{"formula": "V₂H (vanadium hydride)", "sg": "I4₁/amd", "case": "neutral H vacancy defect (Va(H)), 24-atom host supercell", "xc": "r²SCAN", "D(E) averaged from about 0.4 eV below to about 0.4 eV above E_F [states/eV per atom]": 0.734}
{"formula": "wurtzite GaP(10-10) slab", "case": "13.5 Å thick film", "xc": "PET-OMat-S (machine-learned potential)", "specific surface energy [J/m2]": 0.65, "measured": "GaP (F-43m): surface energy 2.6 J/m² (single crystal, (100) face, indentation bend fracture)"}
{"formula": "CaCuP (calcium copper phosphide)", "sg": "P6₃/mmc", "case": "(11-20) slab, 4.0 Å thick film", "xc": "r²SCAN", "electron affinity (EA) [eV]": 2.68}
{"formula": "IrNiSi₂ (iridium nickel silicide)", "sg": "Pmc2₁", "xc": "r²SCAN", "D(E) averaged from about 0.2 eV below to about 0.2 eV above E_F [states/eV per atom]": 0.316}
{"formula": "AgReO₄ scheelite(001) slab", "case": "11.6 Å thick film", "xc": "HSEsol", "calculated bandgap energy [eV]": 3.85}
{"formula": "CaSeO4", "sg": "I41/a", "case": "(001) surface, 5.8 Å film", "xc": "PBE", "E_vac − E_VBM [eV]": 7.56}
{"formula": "hexagonal Na₃Bi", "sg": "P6₃/mmc", "case": "neutral Na vacancy defect (VNa) (9-fold site), 24-atom host supercell", "xc": "revPBE", "remark": "doubtful: the moment doesn't fit the electron count, so bands are partly filled on this k-mesh", "total spin moment per cell [Bohr magnetons]": 0.549, "max. atomic spin moment m_s [Bohr magnetons]": 0.127}
{"formula": "SrAlSi (strontium aluminum silicide)", "sg": "P-6m2", "case": "(11-20) slab, 4.2 Å thick film", "xc": "r²SCAN", "specific surface energy [J/m2]": 0.99}
{"formula": "Au2Ge", "sg": "I41/amd", "xc": "r²SCAN", "calculated bandgap energy [eV]": 0.00}
{"formula": "wurtzite ZnS", "sg": "P63mc", "xc": "MACE-MPA-0 (machine-learned potential)", "enthalpy of formation [eV atom⁻¹]": -0.81, "measured": "ZnS (F-43m): formation enthalpy -206.1 kJ/mol"}
{"formula": "β-Ge₃N₄", "sg": "P6₃/m", "case": "neutral Ge vacancy defect (VGe), 28-atom host supercell", "xc": "PBE", "avg. 1NN radial relaxation around the defect (+ outward, − inward) [Å]": 0.015, "largest displacement of a host atom [Å]": 0.375}
{"formula": "Cr", "case": "(001) film, about 10 Å thick", "xc": "WC", "remark": "doubtful", "E_vac − E_F [eV]": 4.16}
{"formula": "NiFe", "sg": "R-3m", "xc": "PBEsol", "a-axis lattice constant [Å]": 2.472, "unit cell dimension c [Å]": 12.21, "D_calc [g cm⁻³]": 8.829, "average nearest-neighbor distance ⟨d_NN⟩ [Å]": 2.472, "shortest nearest-neighbor distance [Å]": 2.472, "measured": "NiFe (tetrataenite, P4/mmm): density 8.28 g/cm³"}
{"formula": "Zn3MoN4", "sg": "Pmn21", "xc": "GLLB-SC", "directionally averaged hole effective mass (harmonic mean) [m₀]": 1.460}
{"formula": "NaInSeTe(100) slab", "sg": "C2/m", "case": "12.0 Å thick film", "xc": "PET-OMAD-S (machine-learned potential)", "specific surface energy [J/m2]": 0.14}
{"formula": "ZrTaTe₄ (zirconium tantalum telluride)", "sg": "P-3m1", "case": "substitutional Sb on the Ta site (SbTa), 1/4 substitution", "xc": "PET-OMat-S (machine-learned potential)", "remark": "doubtful: it includes the strain energy of another functional's geometry", "substitution energy E_sub [eV]": 1.08}
{"formula": "Nb2CAs MAX phase", "sg": "P63/mmc", "xc": "PBEsol", "D(E) averaged from about 0.4 eV below to about 0.4 eV above E_F [states/eV per atom]": 0.350}
{"formula": "In2Ga2SSe3", "sg": "P3m1", "case": "Sn substituting for Ga (next to 1 Ga and 3 Se), 1 in 8", "xc": "PET-OMat-S+D3(BJ) (machine-learned potential)", "substitution energy E_sub [eV]": 0.80}
{"formula": "Pt₃Pd₂ intermetallic", "sg": "C2/m", "xc": "optB88-vdW", "remark": "doubtful", "D(E) averaged from about 0.4 eV below to about 0.4 eV above E_F [states/eV per atom]": 1.499}
{"formula": "MgZnO₂ (magnesium zinc oxide)", "sg": "R-3m", "case": "neutral Mg vacancy defect (VMg), 28-atom host supercell", "xc": "PBE", "remark": "doubtful: the moment doesn't fit the electron count, so bands are partly filled on this k-mesh", "total spin moment per cell [Bohr magnetons]": 1.81, "max. atomic spin moment m_s [Bohr magnetons]": 0.104}
{"formula": "Pt₂SSe₂Te", "sg": "P3m1", "case": "neutral S-on-Se antisite (SSe) (site 2 of 2), pure-element reservoirs, 24-atom supercell", "xc": "PET-OMAD-S (machine-learned potential)", "remark": "doubtful: it includes the strain energy of another functional's geometry", "ΔE_f [eV]": 0.06}
{"formula": "Fe₂CoNi intermetallic", "sg": "Imm2", "case": "(100) slab, 6.2 Å thick film", "xc": "LDA", "D(E) averaged from about 0.2 eV below to about 0.2 eV above E_F [states/eV per atom]": 1.030, "spin polarisation near the Fermi level [%]": -64.90, "max. atomic spin moment m_s [Bohr magnetons]": 3.026}
{"formula": "L12 ScIr3", "sg": "Pm-3m", "case": "(111) surface, 11.2 Å film", "xc": "r²SCAN", "E_vac − E_F [eV]": 4.49}
{"formula": "1T-PtSe₂", "xc": "r²SCAN", "calculated bandgap energy [eV]": 0.00, "measured": "PtSe2 (1T, P-3m1): band gap 0.62 eV (film, bilayer, scanning tunneling spectroscopy)"}
{"formula": "Cs₃Cu₂AuZr₃N₆", "sg": "C222", "xc": "PBEsol", "remark": "doubtful: the cell and its end members may not have kept one structure", "enthalpy of mixing ΔH_mix from the P-4m2 end members CsCuZrN₂ and CsAuZrN₂ [meV per atom]": -6.616}
{"formula": "Mn₃Ge (manganese germanide)", "sg": "Pm-3m", "case": "(111) slab, 6.2 Å thick film", "xc": "PBEsol", "E_vac − E_F [eV]": 4.76}
{"formula": "SnSi2", "sg": "Imm2", "case": "(010) surface, 6.1 Å film, hydrogen-capped", "xc": "r²SCAN", "remark": "doubtful: it includes the strain energy of another functional's geometry", "excess energy per unit surface area vs. the bulk and free H₂ molecules [J/m2]": 0.306}
{"formula": "Hf₂ZrS₆ (hafnium zirconium sulfide)", "sg": "C2/m", "xc": "PBE+D3(BJ)", "calculated smallest direct gap [eV]": 0.848}
{"formula": "Ti4Mo4C5", "sg": "Cm", "case": "neutral C vacancy (site 1 of 4), 26-atom cell, from the pure elements", "xc": "vdW-DF2", "remark": "doubtful: it includes the strain energy of another functional's geometry", "ΔE_f [eV]": 1.54}
{"formula": "W₃Mo₄ intermetallic", "sg": "C2/m", "case": "(001) slab, 5.2 Å thick film", "xc": "EAM (force field)", "specific surface energy [J/m2]": 2.57}
{"formula": "Mn₃Sn intermetallic", "sg": "P6₃/mmc", "case": "(0001) slab, 8.5 Å thick film", "xc": "LDA", "remark": "doubtful: it includes the strain energy of another functional's geometry", "specific surface energy [J/m2]": 1.95}
{"formula": "LiCrS₂ (lithium chromium sulfide)", "sg": "C2/m", "xc": "PBEsol", "max. atomic spin moment m_s [Bohr magnetons]": 2.524, "measured": "LiCrS2 (P-3m1): ordered moment 2.26 μB (powder, for Cr, neutron diffraction)"}